At the PET-MAD-S 1.6 (machine-learned potential) level, PbSiGe$_{2}$ (P-4m2, tetragonal) (+1% uniaxial deformation along [110]) shows a mean atomic volume of 26.3 A^3/atom.
At the GGA-PBEsol level, stishovite (SiO$_{2}$) shows a mean atomic volume of 7.9 A^3/atom. As measured, it has a volume of 7.79 Å³/atom (diffraction).
At the r²SCAN level, Li$_{3}$ScF$_{2}$Cl$_{4}$ (I4/mmm, tetragonal) shows a mean atomic volume of 25.0 A^3/atom.
At the r²SCAN level, GeBi$_{2}$S$_{2}$Te$_{2}$ (I-4m2, tetragonal) shows a mean atomic volume of 29.9 A^3/atom.
At the PET-MAD-S 1.6 (machine-learned potential) level, Pb2SbVO6 (Amm2) shows a mean atomic volume of 17.3 A^3/atom.
At the GGA-PBEsol level, ordered PbGe$_{0.75}$Sn$_{0.25}$ (Pmm2, orthorhombic) shows a mean atomic volume of 33.7 A^3/atom.
At the GGA-PBEsol level, La3Mn3Al2C2 (P-4m2) (at 4 GPa) shows a mean atomic volume of 18.0 A^3/atom.
At the r²SCAN level, WRu3O8 (P2/m) shows a mean atomic volume of 10.7 A^3/atom.
At the GGA-PBEsol level, SnGe$_{5}$Se$_{6}$ (Pm, monoclinic) shows a mean atomic volume of 22.8 A^3/atom.
At the GGA-PBEsol level, AgAu$_{2}$ (Cmmm, orthorhombic) shows a mean atomic volume of 17.3 A^3/atom.
At the PBE+D3(BJ) level, NbSTe (R3m) shows a mean atomic volume of 21.6 A^3/atom.
According to LDA, Nb$_{2}$Si$_{3}$C$_{3}$Sn$_{2}$ (R3m, rhombohedral) has a mean atomic volume of 15.0 A^3/atom.